DFT results

Calculations on K2BaIrO5 (No. 71) (at 6 GPa) with PBEsol yield a density of states within about 0.2 eV of the Fermi level of 0.605 states/eV per atom.

With r2SCAN, we obtain for Li2InMnSe4 (P2/m) a mean distance from the In site to its 6 nearest neighbours of 2.732 Å.

With optB88-vdW, we obtain for BaSrNb2O6 (Fm-3m) a calculated band gap of 0.00 eV.

Calculations on C4H5N3O2 (No. 1) with HSE06+D3 (remark: doubtful) yield a mean electron effective mass of 2.63 electron masses.

With LDA, we obtain for Ca2LaInSi (No. 107) a calculated band gap of 0.00 eV.

With PBEsol, we obtain for Mg4Sn2S3Se3 (No. 8) a calculated smallest direct gap of 1.061 eV.

With r2SCAN, we obtain for Li3AcBi2 (No. 164) a formation energy of -0.90 eV per atom.

With PET-OMAD-S (machine-learned potential), we obtain for Au4Ga3P3 (No. 156) a volume of 18.2 Å³ per atom.

Calculations on CdZn4Se4Te (No. 160) with Stillinger-Weber (force field) yield a bulk modulus of 68 GPa.

With PBEsol, we obtain for AsSe2 (P-3m1) a volume of 21.1 Å³ per atom.

Calculations on In5GaP4Sb2 (Cm) (+0.8% biaxial strain in the (001) plane) with r2SCAN yield an energy relative to the unstrained cell of 1.076 meV/atom and a mean in-plane stress, positive in tension of 0.800 GPa.

With HSE06, we obtain for Be4Zn2Se5Te (No. 156) ((0001) biaxial strain, ε = +1%) a calculated smallest direct gap of 2.874 eV, an energy relative to the unstrained cell of 1.663 meV/atom and a mean in-plane stress, positive in tension of 1.472 GPa.

With TM, we obtain for InMoIr2 (No. 123) a density of states within about 0.2 eV of the Fermi level of 0.486 states/eV per atom and a mean Fermi velocity of 6.274 10⁵ m/s.

With HSE06, we obtain for Ga4Al3As7 (No. 146) (at 2 GPa) a calculated band gap of 2.07 eV.

Calculations on Cd3CaO4 (No. 65) ((001) biaxial strain, ε = -0.5%) with PBEsol yield an energy relative to the unstrained cell of 0.513 meV/atom and a mean in-plane stress, positive in tension of -1.078 GPa.

With HSE06, we obtain for Pd8Ge (No. 139) a density of states within about 0.2 eV of the Fermi level of 0.732 states/eV per atom.

Calculations on Hg2SeTe (No. 59) with WC (remark: doubtful: it includes the strain energy of another functional's geometry) yield a formation energy of -0.10 eV per atom.

With HSE06, we obtain for Hg4Zn3Te7 (No. 160) (R3m ordering, 29% unlike pairs) a calculated band gap of 0.50 eV.

Calculations on ZnInAlTe4 (No. 82) with r2SCAN yield a lattice constant a of 6.199 Å, a lattice constant c of 11.98 Å, a density of 5.176 g/cm³ and a mean distance to the nearest neighbour of 2.667 Å.

Calculations on Mg6TiO8 (No. 225) (-1% axial strain in the [001] direction) with HSE06 yield a calculated smallest direct gap of 5.585 eV, a hole mass (harmonic mean over directions) of 1.917 m_e, an energy relative to the unstrained cell of 0.669 meV/atom and a uniaxial stress, positive in tension of -2.180 GPa.

Calculations on Pb4GeS2Se3 (R-3m) (-1.5% biaxial strain in the (11-20) plane) with HSE06 yield a calculated smallest direct gap of 0.583 eV, an energy relative to the unstrained cell of 4.228 meV/atom and a mean in-plane stress, positive in tension of -1.729 GPa.

Calculations on zinc telluride (No. 216) ([110], [001] shear strain component = +2.25%) with PBEsol yield a hole mass (harmonic mean over directions) of 0.196 m_e, an energy relative to the unstrained cell of 1.420 meV/atom and a shear stress of 0.723 GPa. In experiments on unstrained ZnTe (zincblende, F-43m), the hole mass is 0.65 m_e (300 K).

Calculations on Ni6BBi2 (No. 225) (+1% axial strain in the [110] direction) with r2SCAN yield a density of states within about 0.2 eV of the Fermi level of 0.788 states/eV per atom, an energy relative to the unstrained cell of 0.106 meV/atom and a uniaxial stress, positive in tension of 0.468 GPa.

Calculations on Mn2PtIn3 (No. 123) with PBEsol yield a formation energy of 0.03 eV per atom.

Calculations on Ta4OsFe3 (P4/mmm) with HSE06 (remark: doubtful) yield a formation energy of -0.12 eV per atom.

Calculations on Ta3NbMo2 (No. 139) (I4/mmm ordering, 67% unlike pairs) with PBEsol yield a formation energy of -0.12 eV per atom.

With PBEsol, we obtain for cubic antiperovskite Ca3SnO (at 1 GPa) a volume of 21.4 Å³ per atom. Measurements on Ca3SnO (Pm-3m) at ambient pressure find a volume of 22.59 Å³/atom (diffraction).

Calculations on LaHf (Pm-3m) with PET-MAD-S 1.6 (machine-learned potential) yield an elastic constant C11 of 37.15 GPa, an elastic constant C12 of 57.07 GPa and an elastic constant C44 of 37.18 GPa.

With PBEsol, we obtain for MgHfCo2 (No. 225) a lowest optical phonon at the zone centre (negative if imaginary) of 193.8 cm⁻¹.

With optB86b-vdW, we obtain for Cr4NiGaS8 (No. 216) a density of states within about 0.4 eV of the Fermi level of 0.440 states/eV per atom, a spin polarisation near the Fermi level of 58.47 % and a largest spin moment on one atom of 2.743 μB.

Calculations on Rb2KAu3Bi2 (No. 166) with WC yield a mean electron effective mass of 0.39 electron masses.

With r2SCAN, we obtain for NaAu3ZrSe2S2 (Cmm2) (on the lattice of NaAg3ZrSe2S2) a mean distance to the nearest neighbour of 2.553 Å and a mean distance from the Au site to its 4 nearest neighbours of 2.634 Å.